{"compound": "Be5Fe2Al4", "space_group": "C2/m", "system": "+1.2% biaxial strain in the (001) plane", "method": "PBE", "longest distance from Al to its first shell of neighbours [Å]": 3.001, "strain normal to the (001) plane [%]": -0.536}
{"compound": "AgF2H", "space_group": "R-3m, #166", "method": "SevenNet-0 (machine-learned potential)", "bulk modulus [GPa]": 36}
{"compound": "Be2Cd2S3Te", "space_group": "P3m1, #156", "method": "MACE-MPA-0 (machine-learned potential)", "energy of formation [eV/atom]": -0.58}
{"compound": "BaSrGe2S6", "space_group": "P-6m2", "method": "MACE-MPA-0 (machine-learned potential)", "energy of formation [eV/atom]": -0.89}
{"compound": "VSnS4 (vanadium tin sulfide)", "space_group": "C2/m, #12", "system": "[001] axis strained by +2.4%, remaining dimensions unchanged", "method": "PBE+D3(BJ)", "net moment [μB/atom]": 0.11}
{"compound": "CdSnO2", "space_group": "P4mm", "method": "LDA", "volume [Å³/atom]": 16.0}
{"compound": "Na6MnTe4 (sodium manganese telluride)", "space_group": "P63mc, #186", "system": "FM state", "method": "SCAN", "net moment [μB/atom]": 0.45}
{"compound": "TaNbC2 (tantalum niobium carbide)", "space_group": "P4/mmm, #123", "method": "SCAN", "density of states within about 0.2 eV of the Fermi level [states/eV per atom]": 0.317, "mean Fermi velocity [10⁵ m/s]": 9.032}
{"compound": "ZrTaN2 (zirconium tantalum nitride)", "space_group": "P-3m1, #164", "method": "PBE", "volume [Å³/atom]": 11.7}
{"compound": "K2AgF4 (potassium silver fluoride)", "space_group": "I4/mmm, #139", "system": "+0.75% equibiaxial strain in (110)", "method": "PET-MAD-S 1.6 (machine-learned potential)", "energy relative to the unstrained cell [meV/atom]": 0.407, "mean in-plane stress, positive in tension [GPa]": 0.445}
{"compound": "GaSeTeTl", "space_group": "Fmmm, #69", "method": "MACE-MPA-0 (machine-learned potential)", "volume [Å³/atom]": 30.7}
{"compound": "C4GeSi5", "space_group": "R3m, #160", "method": "r2SCAN", "density of states within about 0.2 eV of the Fermi level [states/eV per atom]": 0.174}
{"compound": "ScCrGe2 (scandium chromium germanide)", "space_group": "Cmcm, #63", "system": "at the lattice parameters of YCrGe2", "method": "PBE", "net moment [μB/atom]": 0.58}
{"compound": "Ca2ZrSnO6", "space_group": "Amm2", "method": "LAK", "theoretical smallest direct gap [eV]": 3.749}
{"compound": "delta-NW", "space_group": "P-6m2, #187", "system": "uniaxially strained by +2.4% along [1-100]", "observed": "unstrained NW (P-6m2): volume = 10.23 Å³/atom (diffraction)", "method": "PBEsol", "volume [Å³/atom]": 10.3}
{"compound": "BaSrTi2O6 (barium strontium titanium oxide)", "space_group": "Amm2, #38", "method": "PET-OMat-S (machine-learned potential)", "volume [Å³/atom]": 12.9}
{"compound": "Ti-Al compound TiAl", "space_group": "P-6m2, #187", "method": "r2SCAN", "density of states within about 0.2 eV of the Fermi level [states/eV per atom]": 1.154, "mean Fermi velocity [10⁵ m/s]": 3.149}
{"compound": "Sr2SnPbO6 (strontium tin lead oxide)", "space_group": "I4/m, #87", "method": "r2SCAN", "mean electron mass [m_e]": 0.28}
{"compound": "GeC3O8", "space_group": "C2", "system": "+3% uniaxial strain along [100]", "method": "CHGNet 0.3.0+D3(BJ) (machine-learned potential)", "energy relative to the unstrained cell [meV/atom]": 2.277, "uniaxial stress, positive in tension [GPa]": 2.915}
{"compound": "TiPbSe2Te2", "system": "sheet", "method": "r2SCAN", "theoretical band gap [eV]": 0.00}
{"compound": "MnTe", "space_group": "P63/mmc", "system": "+1% biaxial strain in the (0001) plane", "method": "WC", "net moment [μB/atom]": 0.00}
{"compound": "PbMg3S4 (lead magnesium sulfide)", "space_group": "R3m, #160", "method": "PBE", "remark": "doubtful: it includes the strain energy of another functional's geometry", "energy of formation [eV/atom]": -1.15}
{"compound": "B2 RhAl", "space_group": "Pm-3m", "method": "r2SCAN", "remark": "without LO-TO splitting", "top optical phonon [cm-1]": 291}
{"compound": "TaNb2N3 (tantalum niobium nitride)", "space_group": "C2/m, #12", "method": "PET-OMat-S (machine-learned potential)", "volume [Å³/atom]": 10.9}